Cu6InO8 [Fm-3m] | r2SCAN | computed band gap: 0.0 eV
double perovskite WZnBa$_{2}$O$_{6}$ | HSE06 | computed band gap: 4.5 eV
Pd7Te [Fm-3m] | r2SCAN | computed band gap: 0.0 eV
kesterite Cu2ZnGeS4 [I-4] | DD-r2SCANH with spin-orbit coupling | computed band gap: 1.8 eV [experimental value: band gap 2.25 eV (single crystal, spectroscopic ellipsometry at room temperature)]
triclinic Sn$_{8}$CrBa$_{15}$Te$_{24}$ [P1] | HSEsol | computed band gap: 1.9 eV
triclinic Re$_{3}$TlSe$_{4}$Cl$_{2}$ [P$\bar{1}$] | HSE06 | computed band gap: 2.2 eV
orthorhombic Dy$_{2}$Se$_{2}$S [Immm] | HSE06 (remark: 4f levels left out) | computed band gap: 1.8 eV
Hf7ZrO16 [I-4m2] | HSE06 | computed band gap: 6.2 eV
half-Heusler PdYSb [F$\bar{4}$3m] | G0W0 with spin-orbit coupling | computed band gap: 0.5 eV
trigonal BiMg$_{3}$Sb [P3m1] | HSE06 | computed band gap: 0.4 eV
rhombohedral AlSe [R$\bar{3}$m] | HSE06 | computed band gap: 1.7 eV
alpha-ZnP$_{2}$O$_{6}$ | HSE06 | computed band gap: 7.1 eV
spinel Ga$_{2}$ZnO$_{4}$ | G0W0 with spin-orbit coupling | computed band gap: 5.0 eV
orthorhombic Y$_{2}$SrS$_{4}$ [Pnma] | HSE06 | computed band gap: 2.8 eV [experimental value: band gap 3.1 eV (orthorhombic)]
BiIrS [P213] | r2SCAN+rVV10 | computed band gap: 1.0 eV
Sr2ZnGe2O7 [P-421m] | HSE06 | computed band gap: 5.0 eV [experimental value: band gap 4.31 eV (powder, 295 K, diffuse reflectance)]